At the PET-OMAD-S (machine-learned potential) level, NbMoN$_{2}$ (space group P$\bar{6}$m2) shows a formation energy of -0.94 eV/atom.
According to PBE, Ga$_{2}$InN$_{3}$ (space group P$\bar{3}$m1) (+1% uniaxial strain along [11-20]) has a volume of 10.9 Å³/atom.
At the PBEsol level, K2TaNbO6 (space group Fm-3m) (remark: doubtful: two programs disagree under PBEsol) shows a lowest optical phonon at the zone centre (negative if imaginary) of -116.2 cm⁻¹.
According to PBE, Pb$_{2}$ZnS$_{3}$ (space group I4/mmm) has a hole mass (harmonic mean over directions) of 0.493 m_e.
According to rev-vdW-DF2, a sheet of GeS has an electron affinity of 3.51 eV.
According to SevenNet-l3i5 (machine-learned potential), ordered PdGe$_{0.5}$Si$_{0.5}$ (space group Pmn2$_{1}$) has a formation energy of -0.50 eV/atom.
According to r²SCAN, W2N (space group P-31m) (+1% biaxial strain in the (0001) plane) has a density of states within about 0.2 eV of the Fermi level of 0.459 states/eV per atom.
At the PET-MAD-S 1.6+D3(BJ) (machine-learned potential) level, Cd6SeSTe4 (space group C222, orthorhombic) shows a lowest optical phonon at the zone centre (negative if imaginary) of 29.05 cm⁻¹.
According to r²SCAN, ordered W$_{0.5}$Mo$_{0.5}$Se$_{3}$ (space group P4mm) (remark: doubtful: it includes the strain energy of another functional's geometry) has a formation energy of 0.09 eV/atom.
At the PET-OMAD-S (machine-learned potential) level, rock-salt ZrN (space group Fm-3m) shows a volume of 11.8 Å³/atom. When it is measured, the volume is 11.99 Å³/atom (diffraction).
At the SCAN level, Mg2STe (space group P3m1) shows a calculated smallest direct gap of 2.080 eV.
At the PBE level, Ba2RuSnO6 (space group I4/mmm, tetragonal) (at the lattice parameters of Sr2RuSnO6) shows a mean distance to the nearest neighbour of 2.166 Å and a mean distance from the Ba site to its 8 nearest neighbours of 2.853 Å.
At the MACE-MPA-0 (machine-learned potential) level, smithsonite (ZnCO$_{3}$) (space group R$\bar{3}$c) (+2.25% biaxial strain in the (0001) plane) shows a volume of 10.1 Å³/atom. Measurements on unstrained ZnCO3 (R-3c) find a volume of 9.39 Å³/atom (diffraction).
At the PBEsol level, hcp Li (remark: doubtful) shows a lowest optical phonon at the zone centre (negative if imaginary) of 125.7 cm⁻¹.
At the LDA level, RbSO2F (space group P21/m) (remark: doubtful: the result may have an error that comes from the set-up or the analysis) shows an electron effective mass of 1.66 m_e.
According to PBEsol, OsSbSe (space group P21/c) (+2.4% biaxial strain in the (001) plane, other dimensions held) (remark: doubtful) has an electron effective mass of 0.61 m_e.